compound, symmetry, system, method, remark, result, measured
Ge2As2O, "Cmc2_1, no. 36", -, r²SCAN0+SOC, -, computed smallest direct gap 2.563 eV, -
NiCu intermetallic, "I4_1/amd, no. 141", -, SevenNet-l3i5 (machine-learned potential), -, volume 11.1 Å³ per atom, -
In6AlP5As2, R3m, -, HSE, -, computed band gap 1.15 eV, -
InGa2P2As, "Cm, no. 8", -, r²SCAN, -, lowest optical phonon at the zone centre (negative if imaginary) 75.94 cm⁻¹; mean lattice thermal conductivity at 300 K 30.62 W/(m K); mean lattice thermal conductivity at 300 K with a single isotope of each element 31.11 W/(m K), -
vanadium copper carbide (V2Cu2C), "R-3m, no. 166", on the lattice of V2Pd2C, GGA-PBEsol, -, computed band gap 0.00 eV, -
KNaZn2P2, P-3m1, -, PET-OMat-S (machine-learned potential), -, shear modulus (Hill average) 27.60 GPa; Young's modulus (Hill average) 66.70 GPa; elastic constant C11 123.7 GPa; elastic constant C12 35.80 GPa; elastic constant C13 5.26 GPa; elastic constant C33 49.38 GPa, -
Sr2PdAg, P4/mmm, -, MS2, -, density of states within about 0.2 eV of the Fermi level 0.484 states/eV per atom; mean Fermi velocity 5.829 10⁵ m/s, -
ScSbO4, "Cmmm, no. 65", -, WC, -, electron effective mass 0.34 electron masses, -
ordered In0.5Al0.5P, "I-42d, no. 122", +3% biaxial strain in the (001) plane, HSE, -, strain normal to the (001) plane -3.177 %, -
MgZn3Se3Te, "P3m1, no. 156", +0.5% biaxial strain in the (11-20) plane, HSE, -, computed band gap 1.46 eV, -
cadmium tin selenide (Cd4SnSe5), "I4/mmm, no. 139", -, mBEEF, -, formation energy -0.45 eV per atom, -
CaSnAs2O8, C2/m, on the lattice of CaSnP2O8, revTPSS, -, computed band gap 3.10 eV, -
B1 ScS, -, -, TM, -, volume 17.5 Å³ per atom, volume 17.23 Å³/atom (diffraction)
magnesium yttrium carbide (MgY3C), "Pm-3m, no. 221", -, r²SCAN, -, formation energy -0.34 eV per atom, -
Li2CaMgBr4Cl2, "P1, no. 1", -1% uniaxial strain along [010], GGA-PBEsol, -, static dielectric constant 8.7, -
NaLiCuPS4, "I-4, no. 82", -1.6% biaxial strain in the (001) plane, r²SCAN+D3(BJ), -, lowest optical phonon at the zone centre (negative if imaginary) 70.22 cm⁻¹; mean electronic relative permittivity 5.120; long-wavelength refractive index (mean over directions) 2.263; birefringence (extraordinary less ordinary index) 0.029, -
ordered InP0.75Sb0.25, "I-42m, no. 121", -, GGA-PBEsol, -, elastic Debye temperature 260.6 K, -
Na4AuIBrCl, "P2/m, no. 10", -, optB88-vdW, -, electron effective mass 0.33 electron masses, -
B1 TlCl, -, -, LDA, -, hole mass (harmonic mean over directions) 0.344 m_e; shear modulus (Hill average) 8.51 GPa; Young's modulus (Hill average) 23.29 GPa; elastic constant C11 66.94 GPa; elastic constant C12 10.98 GPa, "TlCl (Pm-3m): shear modulus 9.2 GPa, Young's modulus 25 GPa; TlCl (phase not stated): hole mass 0.58 m_e (longitudinal, polaron mass, 100 ellipsoid, at 5 K or lower, cyclotron resonance)"
Zr2SiGeO8, "I-4m2, no. 119", -1% biaxial strain in the (110) plane, r²SCANh, -, computed smallest direct gap 6.414 eV, -
ordered Sn2Se0.5S2.5, "Pm, no. 6", -, rVV10, -, formation energy -0.48 eV per atom, -
lithium niobium oxide (LiNbO2), "P6_3/mmc, no. 194", +3% uniaxial strain along [11-20], LDA, -, volume 9.3 Å³ per atom, unstrained LiNbO2 (P63/mmc): volume 9.66 Å³/atom (diffraction)
AgCd2BO4, I-42m, -, rVV10, doubtful: it includes the strain energy of another functional's geometry, formation energy -1.38 eV per atom, -
CaZn2 intermetallic, "Fd-3m, no. 227", -, HSE, -, computed band gap 0.00 eV, -